compound & symmetry & functional & volume [Å³ per atom] & experiment \\
\hline
Ba24YTh6PaS56 & Amm2 & r2SCAN+rVV10 & 28 & - \\
Pa2Sc6C7 & C2/m & DFT (r2SCAN) & 15 & - \\
Ba$_{31}$CaN$_{32}$SiTi$_7$ & No. 1 & HSEsol & 20 & - \\
TaN & P-62m & DFT (r2SCAN) & 11 & volume 11.34 Å³/atom (diffraction) \\
ScTc$_2$Ti$_2$ & No. 166 & DFT (r2SCAN) & 16 & - \\
Cd$_5$InMn & No. 1 & DFT (r2SCAN) & 21 & - \\
MoN$_4$Sc$_2$Zr & No. 2 & DFT (r2SCAN) & 11 & - \\
Bi$_3$FeO$_{12}$Sr$_2$ & No. 162 & hybrid DFT (HSE06) & 15 & - \\
N$_{20}$O$_7$Zr$_{24}$ & No. 162 & DFT (r2SCAN) & 12 & - \\
Al$_2$BRu$_2$Sr$_2$ & No. 139 & DFT (r2SCAN) & 22 & - \\
Nb$_2$Se$_2$TiW & No. 12 & DFT (r2SCAN) & 18 & - \\
O$_{16}$SrTa$_6$ & No. 38 & DFT (r2SCAN) & 13 & - \\
Hf2Nb3AlGeSi2 & Pnma & DFT (r2SCAN) & 17 & - \\
Mo$_2$O$_{11}$Sb$_2$ & No. 155 & r2SCAN+rVV10 & 14 & - \\
Au$_4$C$_3$Ta$_5$ & No. 156 & DFT (r2SCAN) & 15 & - \\
Ac$_2$N$_6$ThV$_2$ & No. 139 & DFT (r2SCAN) & 14 & - \\